First-principles data

Compound; Symmetry; Case; Method; Volume [Å³/atom]; observed
Mn3FeAl4; P4/mmm; -; r²SCAN; 14; -
Ba4Zr3O10; I4/mmm; -; r²SCAN; 16; -
CdHf2N3; Pnma; -; r²SCAN; 12; -
LaNiZn; P-62m; without spin polarization; r²SCAN; 20; -
Sc2(CN2)3; R-3c; -; HSE; 14; -
orthorhombic Y2W3O12; Pbcn; -; r²SCAN; 21; -
Ba2Rh3; P-3m1; -; r²SCAN; 32; -
ordered MgSnAs0.5P1.5; C2; -; r²SCAN; 26; -
scheelite-type BaWO4; I41/a; -; r²SCAN+rVV10; 17; -
stannite-type Cu2MgSnSe4; -; -; r²SCAN+rVV10; 24; -
YPt2Si2; P4/nmm; -; r²SCAN+rVV10; 17; -
delta-GaSe; P63mc; -; r²SCAN+D4; 25; volume 24.41 Å³/atom (diffraction)
Tl4CaCl6; R-3c; -; r²SCAN+rVV10; 30; -
Sm3NS3; Pnma; -; r²SCAN; 22; -
ordered CdSe0.8S0.2; I-4m2; -; r²SCAN; 28; -
Al5C3N; P63mc; -; r²SCANh; 11; volume 11.22 Å³/atom (diffraction)
antiperovskite Sc3AlC; Pm-3m; -; GGA-PBEsol; 18; -
PrPt3B; P4mm; -; r²SCAN; 17; volume 16.15 Å³/atom (diffraction)
Cu16ScAl15Se24S8; P1; -; B3LYP; 22; -
LaCuTeS; P21/c; -; r²SCAN; 24; volume 23.46 Å³/atom (153 K, diffraction)
ordered ZnSiSb1.9375As0.0625; C2; -; HSEsol; 27; -
CdSbO2F; P21/m; -; r²SCAN+rVV10; 15; -
LuAsO4; I41/amd; -; r²SCAN; 13; volume 12.53 Å³/atom (diffraction)
Bi16PdGe16Te47; P1; -; r²SCAN+rVV10; 34; -
α-Ta3Ge; -; -; r²SCAN; 17; -
BeCdSi2P4; I-42m; -; HSE; 19; -
Na4Sn3S8; C2/c; -; r²SCAN+rVV10; 24; -
Sc6CoCu5; Immm; -; r²SCAN; 17; -
Ni2TiO4; Fd-3m; -; r²SCAN+U; 10; -
SnV4O12; C2; -; r²SCAN+U; 15; -
MgPd5Te; P4/mmm; -; r²SCAN; 17; -
Cu2ZnGeSeS3; Cm; -; r²SCAN; 19; -